Computed values

Q: What does PBE0 give for InBa2NbO6 (space group P4/mmm) (pressurized to 1.5 GPa)?
A: The calculated minimum direct band gap is 3.476 eV.

Task: estimate the HSE06 result for MgHf2O5 (space group Cmcm) (pressurized to 5 GPa).
Answer: calculated minimum direct band gap 6.670 eV

Q: What does PBE give for ordered Ba0.5Sr0.5TiO3 (space group Fm-3m) (+0.8% strain applied along the [001] axis)?
A: The calculated minimum direct band gap is 1.767 eV.
As measured, Ba0.5Sr0.5TiO3 (alloy, Pm-3m) has a smallest direct gap of 3.96 eV (film, optical transmittance).

Q: What does GW (G₀W₀@PBE) give for 3R-MoSSe (space group R3m)?
A: The calculated minimum direct band gap is 2.041 eV.

Q: What does PBEsol give for Cs2TiF6 (space group P-3m1) (-1.2% uniaxial strain along [1-100])?
A: The calculated minimum direct band gap is 5.029 eV.

Q: What does HSE06@PBE give for rock-salt zinc oxide (space group Fm-3m) (biaxial ε∥ = -2%, (110) plane)?
A: The calculated minimum direct band gap is 3.396 eV.
Experiment gives unstrained ZnO (P63mc) a band gap of 3.44 eV.

Task: estimate the HSE06@PBE result for Li2TaNbO6 (space group R3) (+1% biaxial strain in the (0001) plane).
Answer: calculated minimum direct band gap 5.472 eV

Q: What does LDA give for AlBN2 (space group P-6m2)?
A: The calculated minimum direct band gap is 2.388 eV.

Q: What does PBEsol give for a sheet of WCrO6 (on the lattice of WMoO6) (remark: doubtful)?
A: The calculated minimum direct band gap is 1.108 eV.

Q: What does PBEsol give for alpha-quartz SiO2 (space group P3221)?
A: The calculated minimum direct band gap is 6.379 eV.
Measurements on SiO2 (P42/mnm) find an optical gap of 8.75 eV (single crystal, 290 K, optical absorption threshold).

Task: estimate the PBEsol result for CSi9 (space group I-4).
Answer: calculated minimum direct band gap 1.000 eV

Task: estimate the PBE0@PBE result for KSrCO3F (space group P-6m2) (biaxial ε∥ = +3%, (11-20) plane).
Answer: calculated minimum direct band gap 6.442 eV
Experimentally, unstrained KSrCO3F (P-6m2) has an optical gap of 6.36 eV (single crystal, UV transmission cut-off wavelength).

Task: estimate the PBEsol result for ordered GeS0.5Te0.5 (space group Cm) (+2.4% strain applied along the [100] axis).
Answer: calculated minimum direct band gap 0.438 eV

Task: estimate the PBEsol+D3 result for a sheet of BN.
Answer: calculated minimum direct band gap 4.645 eV

Task: estimate the HSEsol result for SnPSe3 (space group P2_1/c).
Answer: calculated minimum direct band gap 2.063 eV
In the lab, it shows a band gap of 1.73 eV (single crystal).

Q: What does vdW-DF-cx give for Mg2ZrGeO6 (space group R3)?
A: The calculated minimum direct band gap is 3.881 eV.

Q: What does r2SCAN give for ordered In0.25Ga0.75Te (space group P3m1)?
A: The calculated minimum direct band gap is 0.779 eV.

Q: What does B3LYP give for zinc silicon nitride (ZnSiN2) (space group P3m1)?
A: The calculated minimum direct band gap is 2.502 eV.

Task: estimate the HSE06 result for LaAgOS (space group P3m1).
Answer: calculated minimum direct band gap 1.097 eV

Q: What does PBE give for LuScSi2O7 (space group C2)?
A: The calculated minimum direct band gap is 4.720 eV.

Task: estimate the HSE06@PBE result for β-gallium oxide (space group C2/m) (-1% strain applied along the [010] axis).
Answer: calculated minimum direct band gap 3.710 eV
In experiments on unstrained Ga2O3 (β, C2/m), the smallest direct gap is 4.9 eV (ARPES).

Q: What does HSE06@PBE give for ordered W0.25Mo0.75Se1.25Te0.75 (space group P3m1) (pressurized to 2 GPa)?
A: The calculated minimum direct band gap is 1.364 eV.

Q: What does HSEsol give for niobium nitride (NbN) (space group I4_1md)?
A: The calculated minimum direct band gap is 1.145 eV.

Q: What does PBE give for SnZrS3 (space group R3m)?
A: The calculated minimum direct band gap is 1.448 eV.
As measured, SnZrS3 (Pnma) has a band gap of 1.16 eV (powder, optical measurement).

Task: estimate the GW (G₀W₀@PBE) result for rhombohedral cesium germanium chloride (at the lattice parameters of CsGeBr3).
Answer: calculated minimum direct band gap 3.800 eV

Task: estimate the r2SCAN result for Y2In3N5 (space group Immm).
Answer: calculated minimum direct band gap 0.777 eV

Q: What does HSE06 give for ordered Ta0.5Nb0.5VO5 (space group Pm)?
A: The calculated minimum direct band gap is 3.368 eV.

Task: estimate the r2SCAN+rVV10 result for alpha-GeSe (space group Pnma).
Answer: calculated minimum direct band gap 1.021 eV
In the lab, GeSe (Pnma) shows a smallest direct gap of 1.21 eV (orthorhombic layered, 300 K, photoreflectance).

Task: estimate the PBEsol result for a nanosheet of Mo3S4Te2 (εxx = +1.6%, other strain components zero, x ∥ shortest lattice vector).
Answer: calculated minimum direct band gap 1.512 eV

Q: What does r2SCAN give for Sc2CaHfO6 (space group R3)?
A: The calculated minimum direct band gap is 5.063 eV.

Task: estimate the PBE0 result for Pb2SnHfO6 (space group R3m).
Answer: calculated minimum direct band gap 5.148 eV

Task: estimate the HSE06 result for cuprite (cuprous oxide) (pressurized to 2 GPa).
Answer: calculated minimum direct band gap 2.102 eV
Experimentally, Cu2O (Pn-3m) at ambient pressure has a band gap of 2.2 eV (0 K).